First-principles data

Crystal	Symmetry	Case	Method	Volume [Å³/atom]	experiment
CsNa3S2	P-4m2	-	r2SCAN meta-GGA	29.1	-
Cu5Ir4Ni	P3m1	-	r2SCAN meta-GGA	12.8	-
B2 MgO	-	P = 12 GPa	TPSS	8.6	MgO (Fm-3m) at ambient pressure: volume = 9.35 Å³/atom (300 K, diffraction)
HfPt2S6	C2/m	-	r2SCAN+rVV10	20.1	-
Na2NbO4Tl	I-42m	-	GGA-PBEsol	16.3	-
Au3CuEu2Ge4	C222	-	PET-OMat-S (machine-learned potential)	20.6	-
C5CrHfTi3	R3m	-	OFR2	10.1	-
MoPtB2	Pnma	-	GGA-PBEsol	10.7	-